Crystal & Symmetry & System & Functional & Remark & Result & lab value \\
\hline
Sr-Ir compound SrIr₂ & Fd3̄m & under biaxial strain of +2% in the (001) plane & PW91+SOC & - & density of states N(E) averaged over approximately EF ± 0.2 eV 1.044 states/eV per atom & - \\
L12 TaCo₃ & - & - & DFT-PBE & - & ρ 12.38 g/cm^3; mean distance to the closest neighbouring atom 2.569 Å; length of lattice vector a 3.633 Å; ⟨d⟩ from the Co site to its 12 NNs 2.569 Å & density = 12.25 g/cm³ (α, Cu3Au type, X-ray density, metastable phase, X-ray diffraction), a = 3.647 Å (α, fcc) \\
Na2Mg3Te4 & P-43m & - & AM05 & - & single-crystal elastic constant C44 7.03 GPa & - \\
SnGeO₄ & P2/c & - & WC & doubtful & hole effective mass (harmonic mean over directions) 0.840 m0 & - \\
RbAu3Se2 & P-3m1 & +2.4% biaxial strain in the (0001) plane & DFT-PBEsol & - & lowest ω_opt(Γ) (< 0 if imaginary) 34.31 cm-1; one-third of the trace of the high-frequency dielectric tensor 7.065; orientationally averaged refractive index in the long-wavelength limit 2.658 & - \\
TiSn₂SiO₈ & P1̄ & - & rigid-ion Morse (force field) & - & arithmetic mean of the Voigt and Reuss shear moduli 124.1 GPa; Hill Young's modulus EH 316.6 GPa; ν_VRH 0.276; longitudinal sound velocity vl (polycrystalline) 8.351 km/s; shear sound speed (polycrystalline) 4.644 km/s; Debye temperature derived from elastic moduli 700.6 K & - \\
B1 LaSe & - & - & DFT-r2SCAN & - & average volume per atom 28.4 A^3/atom & volume = 27.82 Å³/atom (diffraction) \\
Hf₂ZrWC₄ (hafnium zirconium tungsten carbide) & C2/m & under biaxial strain of -0.5% in the (100) plane & DFT-PBE & - & average volume per atom 11.9 A^3/atom & - \\